DFT results

Q: What does DFT (r2SCAN) give for Zn2V2O7 (space group P-1)?
A: The V/N is 12.3 Å³ per atom.
As measured, Zn2V2O7 (C2/m) has a volume of 12.71 Å³/atom (diffraction).

Q: What does DFT (r2SCAN) give for ScZn2Ga (space group Cm, monoclinic)?
A: The V/N is 16.8 Å³ per atom.